Simulation summary

[PBE+D3(BJ)] monoclinic ordered Cd0.6Hg0.4S0.4Te0.6 in Cm, no. 8, under biaxial strain of +3% in the (001) plane, other dimensions fixed: elastic strain energy = 15.53 meV per atom, mean in-plane stress σ_∥ (positive = tensile) = 2.486 GPa
[PBEsol] L12 Ni3Fe in Pm-3m, at 5 GPa: V/N = 10 A^3/atom [observed: Ni3Fe (Pm-3m) at ambient pressure: volume = 11.14 Å³/atom (diffraction)]